| Crystal | Symmetry | Case | Theory | Remark | Result | experiment |
|---|---|---|---|---|---|---|
| hexagonal close-packed Pt | - | - | PBEsol | - | volume 15.1 Å³/atom | Pt (Fm-3m): volume = 15.09 Å³/atom (diffraction) |
| Cd2Mg6CN | P4/mmm, tetragonal | - | PBE | - | density 3.811 g/cm³; mean distance to the nearest neighbour 2.377 Å; lattice constant a 4.410 Å; lattice constant c 8.885 Å; mean distance from the Mg site to its 2 nearest neighbours 2.211 Å | - |
| ordered Sn0.5Ge0.5Se | Pm, monoclinic | +3.6% shear, axes [001] and [010] | PBEsol0 | doubtful: the step to a band edge, which was taken from another method's bands, may not hold here | calculated band gap 0.91 eV | - |
| cubic antiperovskite Na3OCl | - | (111) biaxial strain, ε = -1% | PET-OMAD-S (machine-learned potential) | - | energy relative to the unstrained cell 0.808 meV/atom; mean in-plane stress, positive in tension -0.704 GPa | - |
| PbSe | P6_3/mmc, hexagonal | - | LAK | - | calculated band gap 0.46 eV | PbSe (Fm-3m): band gap = 0.27 eV (powder, diffuse reflectance) |
| ordered In0.5Al0.125Ga0.375P0.75As0.25 | Pm, monoclinic | (001) biaxial strain, ε = -2.4% | HSE06@PBE | - | calculated band gap 0.85 eV | - |
| Ag2Sb | R-3m, rhombohedral | - | PBEsol | - | energy of formation 0.12 eV/atom | - |
| BaTeO3 | P2_1/m, monoclinic | - | PBEsol | - | energy of formation -2.01 eV/atom | - |
| ZrHf2S5Te | P3m1, trigonal | - | vdW-DF | - | density of states within about 0.2 eV of the Fermi level 0.155 states/eV per atom | - |
| CuNa2Br3 | P-3m1, trigonal | at the lattice parameters of Ag2CuBr3 | HSE06 | - | calculated band gap 3.46 eV | - |
| raspite-type WPbO4 | - | ε_[100] = +0.5%, uniaxial | PBE | - | volume 15.9 Å³/atom | unstrained WPbO4 (P21/c): volume = 14.89 Å³/atom (diffraction) |
| TaSi3C4 | P3m1, trigonal | - | RPBE+SOC | - | density of states within about 0.2 eV of the Fermi level 0.292 states/eV per atom | - |
| Li3Na | Fm-3m | - | LDA | - | density of states within about 0.2 eV of the Fermi level 0.457 states/eV per atom; mean Fermi velocity 8.133 10⁵ m/s; shear modulus (Hill average) 4.00 GPa; Young's modulus (Hill average) 10.85 GPa; elastic constant C11 13.10 GPa; elastic constant C12 12.06 GPa | - |
| Mn2NiAuSb2 | R3m | +1% biaxial strain in the (0001) plane, other dimensions held | PBE | - | net moment 1.50 μB/atom | - |
| Cu2NF | P-4m2, tetragonal | (001) biaxial strain, ε = -1.5% | PET-OMat-S (machine-learned potential) | - | energy relative to the unstrained cell 2.016 meV/atom; mean in-plane stress, positive in tension -1.841 GPa | - |
| ZrHfAl4C5 | R3m, rhombohedral | (0001) biaxial strain, ε = -2% | r2SCAN | - | strain normal to the (0001) plane 0.826 % | - |
| NbTiSi4 | Amm2, orthorhombic | - | PET-OMat-S (machine-learned potential) | - | volume 14.7 Å³/atom | - |
| MgCdZn2S4 | P3m1 | -1.5% uniaxial strain along [0001] | PBEsol | - | lowest optical phonon at the zone centre (negative if imaginary) 40.39 cm⁻¹ | - |
| SiO2 | Cc | +1.2% shear strain between [100] and [010] | non-SCC DFTB (tight binding) | - | energy relative to the unstrained cell 0.051 meV/atom; shear stress 0.096 GPa | - |
| Mg3RhFeO6 | C2/c | - | PBE+U | - | lattice constant a 8.284 Å; lattice constant b 8.806 Å; lattice constant c 6.836 Å; β of the conventional cell 95.50 ° | - |
| CaF2 | Fm-3m | - | TASK | - | calculated smallest direct gap 10.25 eV | smallest direct gap = 12.1 eV (far-UV reflectance) |
| ScSnSbS4 | - | sheet | HSE06 | doubtful | electron affinity 4.07 eV | - |
| Mg2TiGeO6 | R3 | - | rigid-ion Morse (force field) | - | shear modulus (Hill average) 84.61 GPa; Young's modulus (Hill average) 218.7 GPa; elastic constant C11 349.6 GPa; elastic constant C12 136.4 GPa; elastic constant C13 85.54 GPa; elastic constant C33 284.1 GPa | - |
| ordered Co2Hf0.5Zr0.5Si2 | C2/m, monoclinic | - | WC | doubtful: it includes the strain energy of another functional's geometry | energy of formation -0.83 eV/atom | - |